DFT results

Calculations on tetragonal ordered GaP0.5Sb0.5 (space group P-4m2, No. 115) with PBE (remark: doubtful) yield a VRH shear modulus G of 33.29 GPa, a Hill-averaged Young's modulus of 83.25 GPa, an elastic stiffness constant C11 of 101.7 GPa, an elastic stiffness constant C12 of 27.66 GPa, an elastic stiffness constant C13 of 37.57 GPa and an elastic stiffness constant C33 of 91.33 GPa. Calculations on rhombohedral magnesium titanium trioxide (space group R3m, No. 160) with PBE (remark: doubtful: the cell isn't fully relaxed) yield a hole effective mass m_h* harmonically averaged over directions of 1.509 m0. With AM05, we obtain for Ni2Ge (space group P63/mmc) a mean density of states in a window of roughly ±0.2 eV centred on E_F of 0.617 states/eV per atom. Calculations on rhombohedral Li2AlBZrO6 (space group R3m, No. 160) with MACE-MPA-0 (machine-learned potential) yield a lowest ω_opt(Γ) (< 0 if imaginary) of -213.6 cm-1. Calculations on CsCl-type MoTa with PBEsol yield a K_0 of 249 GPa. With PBEsol, we obtain for monoclinic ZrY2SiO7 (space group Cm, No. 8) a computed bandgap of 4.64 eV. Calculations on orthorhombic ordered Mg0.5Zn0.5S0.5Se0.5 (space group Pmm2, No. 25) with HSE06@PBE yield a computed bandgap of 2.93 eV. With PBE, we obtain for KFe2PBr (space group I4mm) (at 2 GPa) a magnetic moment of 1.02 μB per atom. Calculations on rhombohedral Ga2MgP2 (space group R-3m, No. 166) with MACE-MPA-0 (machine-learned potential) yield a K_0 of 71 GPa. Calculations on cubic indium monoarsenide (space group F-43m, No. 216) (-1.2% equibiaxial strain in (111)) with GFN1-xTB (tight binding) yield an atomic volume of 27.8 A^3/atom. When unstrained InAs (F-43m) is measured, the volume is 27.79 Å³/atom (diffraction). With PBEsol, we obtain for 2H-germanium ([11-20] axis strained uniaxially by +1.6%) an energy difference ΔE with respect to the unstrained lattice of 2.077 meV per atom and a σ (uniaxial, tension positive) of 1.760 GPa. Calculations on rhombohedral GaZnPS (space group R3m, No. 160) (-1% equibiaxial strain in (0001)) with r²SCAN yield a computed smallest valence-to-conduction band gap at the same k-point of 2.351 eV.